AgAuCl4 (C2/c): calculated and measured properties

Volume. Calculations give 24.34 Å³/atom with r2SCAN+D4, 22.2 Å³/atom with PET-OMAD-S+D3(BJ) (machine-learned potential), 24.58 Å³/atom with r2SCAN+D3(BJ)-ATM+SOC, 24.21 Å³/atom with optB86b-vdW, 24.47 Å³/atom with rVV10, 26.43 Å³/atom with r2SCAN, 23.9 Å³/atom with SevenNet-0+D3(BJ) (machine-learned potential), 24.14 Å³/atom with PET-MAD-S 1.6+D3(BJ) (machine-learned potential), 21.58 Å³/atom with LDA, 24.27 Å³/atom with r2SCAN+D3(BJ), 23.98 Å³/atom with r2SCAN+rVV10, 24.05 Å³/atom with HSE06+D3(BJ) and 24.05 Å³/atom with HSE06+D3. Measurements give 24.88 Å³/atom (diffraction).